DFT results

C2 Si1 Zr1 (No. 156) by PBE (remark: without LO-TO splitting) → top zone-centre optical mode 792 cm^-1
titanium(III) nitride (TiN) by LDA (remark: without LO-TO splitting) → top zone-centre optical mode 552 cm^-1
AlBiO3 (R-3), +2.4% biaxial strain in the (0001) plane by MACE-MPA-0+D3(BJ) (machine-learned potential) (remark: without LO-TO splitting) → top zone-centre optical mode 653 cm^-1
sulvanite copper tantalum sulfide, constrained to the Cu3TaSe4 lattice by PBE (remark: without LO-TO splitting) → top zone-centre optical mode 407 cm^-1 [lab value: Cu3TaS4 (P-43m): highest zone-centre phonon 413 cm⁻¹ (nanostructure, Raman)]
molybdenum(IV) telluride (MoTe2), two-dimensional structure by LDA (remark: without LO-TO splitting) → top zone-centre optical mode 295 cm^-1
Al8 Co1 Cu3 (No. 5) by SevenNet-0 (machine-learned potential) (remark: without LO-TO splitting) → top zone-centre optical mode 288 cm^-1
In3GaAs3Sb (Amm2) by r²SCAN+D3(BJ)-ATM (remark: without LO-TO splitting) → top zone-centre optical mode 220 cm^-1
GeSi11 (Pmm2), +1% uniaxial strain along [010] by MACE-MPA-0 (machine-learned potential) (remark: without LO-TO splitting) → top zone-centre optical mode 415 cm^-1
Sc4GaN5 (I4/mmm), on the lattice of Sc4InN5 by r2SCAN (remark: without LO-TO splitting) → top zone-centre optical mode 665 cm^-1
tetragonal silicon(IV) sulfide, biaxially strained by -0.75% in the (001) plane by LDA (remark: without LO-TO splitting) → top zone-centre optical mode 545 cm^-1 [lab value: unstrained SiS2 (bulk chain structure of edge-sharing tetrahedra, Ibam): highest zone-centre phonon 630 cm⁻¹ (Raman)]
Ge1 Sc4 Te7 (No. 164) by rVV10 (remark: without LO-TO splitting) → top zone-centre optical mode 236 cm^-1
platinum monosilicide (PtSi) (No. 198) by SevenNet-l3i5 (machine-learned potential) (remark: without LO-TO splitting) → top zone-centre optical mode 283 cm^-1
Ag1 O3 W1 (No. 221) by PBEsol (remark: without LO-TO splitting) → top zone-centre optical mode 632 cm^-1
Ag2Cd (I4/mmm), +1.5% biaxial strain in the (001) plane by PBEsol (remark: without LO-TO splitting) → top zone-centre optical mode 138 cm^-1
InC (P63/mmc) by optB86b-vdW (remark: without LO-TO splitting) → top zone-centre optical mode 481 cm^-1
Al2 Cu1 Ni1 (No. 123), (001) in-plane biaxial strain of +3.6%, no out-of-plane cell relaxation by PBEsol (remark: without LO-TO splitting) → top zone-centre optical mode 338 cm^-1
Si1 Yb1 (No. 63), uniaxially strained by +0.8% along [100] by MACE-MPA-0 (machine-learned potential) (remark: without LO-TO splitting) → top zone-centre optical mode 360 cm^-1
Ge1 Si3 (No. 156) by PBEsol (remark: without LO-TO splitting) → top zone-centre optical mode 491 cm^-1 [lab value: Si0.75Ge0.25 (diamond-type random alloy, Fd-3m): highest zone-centre phonon 502 cm⁻¹ (film, 300 K, Raman scattering)]
rock salt lead monoselenide by PBE (remark: without LO-TO splitting) → top zone-centre optical mode 33 cm^-1 [lab value: zone-centre TO phonon 43.6 cm⁻¹ (far-infrared reflection)]
octalithium stannate (Li8SnO6) (No. 185) by MACE-MPA-0+D3(BJ) (machine-learned potential) (remark: without LO-TO splitting) → top zone-centre optical mode 656 cm^-1
O6 Ru1 Sr2 Zr1 (No. 123) by MACE-MPA-0 (machine-learned potential) (remark: not the ground state; without LO-TO splitting) → top zone-centre optical mode 713 cm^-1
Si7 Sn1 (No. 215), uniaxially strained by +1.5% along [110] by LDA (remark: without LO-TO splitting) → top zone-centre optical mode 489 cm^-1
Ga1 In1 P1 Sb1 (No. 25) by PBE+D3+SOC (remark: without LO-TO splitting) → top zone-centre optical mode 300 cm^-1
Na1 Rb1 Se1 (No. 63) by WC (remark: without LO-TO splitting) → top zone-centre optical mode 255 cm^-1